{"compound": "CoNi2Se4", "space_group": "C2/m, monoclinic", "system": "-0.5% biaxial strain in the (010) plane", "method": "DFT-r2SCAN", "lattice constant a [Å]": 11.82, "lattice constant b [Å]": 3.587, "lattice constant c [Å]": 6.088, "density [g/cm³]": 7.217, "mean distance to the nearest neighbour [Å]": 2.385, "shortest distance from Co to its first shell of neighbours [Å]": 2.402}
{"compound": "SrIr2O6", "space_group": "P-31m", "system": "+2.25% uniaxial strain along [0001]", "method": "DFT-r2SCAN", "lattice constant a [Å]": 5.285, "lattice constant c [Å]": 5.317, "density [g/cm³]": 7.335, "mean distance to the nearest neighbour [Å]": 2.032, "shortest distance from O to its first shell of neighbours [Å]": 1.967, "longest distance from O to its first shell of neighbours [Å]": 1.967}
{"compound": "Ag2HgSnSTe3", "space_group": "Cm, monoclinic", "system": "+1.6% biaxial strain in the (010) plane", "method": "DFT-r2SCAN", "lattice constant a [Å]": 8.962, "lattice constant b [Å]": 8.874, "lattice constant c [Å]": 7.800, "density [g/cm³]": 6.181, "mean distance to the nearest neighbour [Å]": 2.645, "shortest distance from S to its first shell of neighbours [Å]": 2.442}
{"compound": "B5Al3PSb7", "space_group": "Pmm2", "system": "-2.4% uniaxial strain along [100]", "method": "DFT-r2SCAN", "lattice constant a [Å]": 3.778, "lattice constant b [Å]": 7.851, "lattice constant c [Å]": 11.27, "density [g/cm³]": 5.057, "mean distance to the nearest neighbour [Å]": 2.298, "shortest distance from P to its first shell of neighbours [Å]": 2.022}
{"compound": "V2CoNiSi2", "space_group": "P-4m2, tetragonal", "system": "+1% biaxial strain in the (001) plane", "method": "DFT-PBEsol", "lattice constant a [Å]": 3.855, "lattice constant c [Å]": 5.354, "density [g/cm³]": 5.753, "mean distance to the nearest neighbour [Å]": 2.330, "shortest distance from Co to its first shell of neighbours [Å]": 2.321, "longest distance from Co to its first shell of neighbours [Å]": 2.355}
{"compound": "Hf3Ta2N5", "space_group": "C2/m, monoclinic", "system": "+1.2% biaxial strain in the (001) plane", "method": "DFT-r2SCAN", "lattice constant a [Å]": 10.73, "lattice constant b [Å]": 3.193, "lattice constant c [Å]": 7.620, "density [g/cm³]": 14.13, "mean distance to the nearest neighbour [Å]": 2.209, "shortest distance from Ta to its first shell of neighbours [Å]": 2.214}
{"compound": "orthorhombic MnCoSi", "space_group": "Pnma", "system": "-2% uniaxial strain along [010]", "expt.": "MnCoSi (Pnma): a = 5.863, b = 3.689, c = 6.859 Å (polycrystal, 295 K, X-ray diffraction, on the paper's own axes)", "method": "DFT-r2SCAN", "lattice constant a [Å]": 5.790, "lattice constant b [Å]": 3.631, "lattice constant c [Å]": 6.796, "density [g/cm³]": 6.600, "mean distance to the nearest neighbour [Å]": 2.330, "shortest distance from Si to its first shell of neighbours [Å]": 2.232}
{"compound": "In2F3", "space_group": "C2/m, monoclinic", "system": "-0.75% biaxial strain in the (001) plane", "method": "DFT-HSE06", "lattice constant a [Å]": 15.57, "lattice constant b [Å]": 4.280, "lattice constant c [Å]": 6.038, "density [g/cm³]": 5.120, "mean distance to the nearest neighbour [Å]": 2.230, "shortest distance from F to its first shell of neighbours [Å]": 2.185}
{"compound": "Pb2Sn2HgS5", "space_group": "Cm, monoclinic", "method": "DFT-HSE06", "lattice constant a [Å]": 7.358, "lattice constant b [Å]": 4.206, "lattice constant c [Å]": 16.80, "density [g/cm³]": 6.472, "mean distance to the nearest neighbour [Å]": 2.646, "β of the conventional cell [°]": 91.68}
{"compound": "In4Ga3P3As4", "space_group": "R3m", "system": "at 6 GPa", "method": "DFT-HSE06", "lattice constant a [Å]": 4.020, "lattice constant c [Å]": 69.35, "density [g/cm³]": 5.446, "mean distance to the nearest neighbour [Å]": 2.425, "shortest distance from As to its first shell of neighbours [Å]": 2.392, "longest distance from As to its first shell of neighbours [Å]": 2.577}
{"compound": "Pb2CdSnS4", "space_group": "P4mm, tetragonal", "method": "DFT-r2SCAN", "lattice constant a [Å]": 4.139, "lattice constant c [Å]": 11.59, "density [g/cm³]": 6.469, "mean distance to the nearest neighbour [Å]": 2.738}
{"compound": "Hf3RuRh2", "space_group": "P4/mmm, tetragonal", "system": "at 16 GPa", "method": "DFT-r2SCAN", "lattice constant a [Å]": 3.197, "lattice constant c [Å]": 9.310, "density [g/cm³]": 14.70, "mean distance to the nearest neighbour [Å]": 2.739, "shortest distance from Ru to its first shell of neighbours [Å]": 2.743, "longest distance from Ru to its first shell of neighbours [Å]": 2.743}
{"compound": "Mg2TiSiN4", "space_group": "Pmn21, orthorhombic", "method": "DFT-HSE06", "lattice constant a [Å]": 6.364, "lattice constant b [Å]": 5.683, "lattice constant c [Å]": 5.044, "density [g/cm³]": 3.288, "mean distance to the nearest neighbour [Å]": 1.840, "shortest distance from Mg to its first shell of neighbours [Å]": 2.037}
{"compound": "Cr4ZrSe8", "space_group": "P-3m1", "system": "+1.5% biaxial strain in the (0001) plane", "method": "DFT-PBEsol", "lattice constant a [Å]": 7.202, "lattice constant c [Å]": 5.727, "density [g/cm³]": 6.010, "mean distance to the nearest neighbour [Å]": 2.524, "shortest distance from Zr to its first shell of neighbours [Å]": 2.683, "longest distance from Zr to its first shell of neighbours [Å]": 2.864}
{"compound": "CaRhO6Br", "space_group": "P312, trigonal", "system": "-2.4% biaxial strain in the (0001) plane", "method": "DFT-HSE06", "lattice constant a [Å]": 4.891, "lattice constant c [Å]": 5.139, "density [g/cm³]": 4.973, "shortest distance from Ca to its first shell of neighbours [Å]": 2.348, "longest distance from Ca to its first shell of neighbours [Å]": 2.348, "strain normal to the (0001) plane [%]": 2.111}
{"compound": "Ge2TeSe", "space_group": "P4/mmm", "system": "-0.5% uniaxial strain along [110]", "method": "r2SCAN+rVV10", "lattice constant a [Å]": 4.077, "lattice constant c [Å]": 5.782, "density [g/cm³]": 6.080, "mean distance to the nearest neighbour [Å]": 2.876, "shortest distance from Te to its first shell of neighbours [Å]": 2.876, "longest distance from Te to its first shell of neighbours [Å]": 2.891}
{"compound": "MnPtPd2", "space_group": "P4/mmm, tetragonal", "method": "DFT-PBEsol", "lattice constant a [Å]": 3.847, "lattice constant c [Å]": 3.866, "density [g/cm³]": 13.43, "mean distance to the nearest neighbour [Å]": 2.721}
{"compound": "WRu2Ni", "space_group": "P4/mmm, tetragonal", "method": "DFT-r2SCAN", "lattice constant a [Å]": 3.826, "lattice constant c [Å]": 3.648, "density [g/cm³]": 13.82, "mean distance to the nearest neighbour [Å]": 2.643}
{"compound": "Mo2FeB2 (molybdenum iron boride)", "space_group": "P4/mbm, tetragonal", "system": "+1.6% biaxial strain in the (110) plane", "expt.": "unstrained Mo2FeB2 (Si2U3 type, P4/mbm): a = 5.782, c = 3.148 Å; unstrained Mo2FeB2 (P4/mbm): density 8.441 g/cm³", "method": "DFT-r2SCAN", "lattice constant a [Å]": 5.792, "lattice constant c [Å]": 3.193, "density [g/cm³]": 8.355, "mean distance to the nearest neighbour [Å]": 2.134, "shortest distance from Mo to its first shell of neighbours [Å]": 2.331, "longest distance from Mo to its first shell of neighbours [Å]": 2.364}
{"compound": "Sn4Ge10SiC", "space_group": "P1, triclinic", "system": "-0.75% biaxial strain in the (001) plane", "method": "DFT-r2SCAN", "lattice constant a [Å]": 6.940, "lattice constant b [Å]": 8.088, "lattice constant c [Å]": 8.173, "density [g/cm³]": 5.473, "mean distance to the nearest neighbour [Å]": 2.349, "shortest distance from C to its first shell of neighbours [Å]": 2.040}
{"compound": "Hg2SnGeSb3P", "space_group": "P1, triclinic", "system": "at 2 GPa", "method": "DFT-PBEsol", "lattice constant a [Å]": 6.170, "lattice constant b [Å]": 6.198, "lattice constant c [Å]": 7.408, "density [g/cm³]": 7.075, "mean distance to the nearest neighbour [Å]": 2.516, "shortest distance from Sb to its first shell of neighbours [Å]": 2.619}
{"compound": "Mo2Ir3Co3", "space_group": "P-6m2, hexagonal", "method": "DFT-r2SCAN", "lattice constant a [Å]": 5.373, "lattice constant c [Å]": 4.256, "density [g/cm³]": 14.75, "mean distance to the nearest neighbour [Å]": 2.631}
{"compound": "Nb4Mo2Co7", "space_group": "R3m, rhombohedral", "system": "+2.4% biaxial strain in the (0001) plane", "method": "DFT-PBEsol", "lattice constant a [Å]": 4.881, "lattice constant c [Å]": 25.09, "density [g/cm³]": 9.393, "mean distance to the nearest neighbour [Å]": 2.469, "shortest distance from Nb to its first shell of neighbours [Å]": 2.519, "longest distance from Nb to its first shell of neighbours [Å]": 3.090}
{"compound": "C46H26Br6N8O12", "space_group": "P-1, triclinic", "system": "at 1.5 GPa", "method": "rVV10", "lattice constant a [Å]": 9.879, "lattice constant b [Å]": 9.564, "lattice constant c [Å]": 11.88, "density [g/cm³]": 2.208, "mean distance to the nearest neighbour [Å]": 1.222, "shortest distance from C to its first shell of neighbours [Å]": 1.083}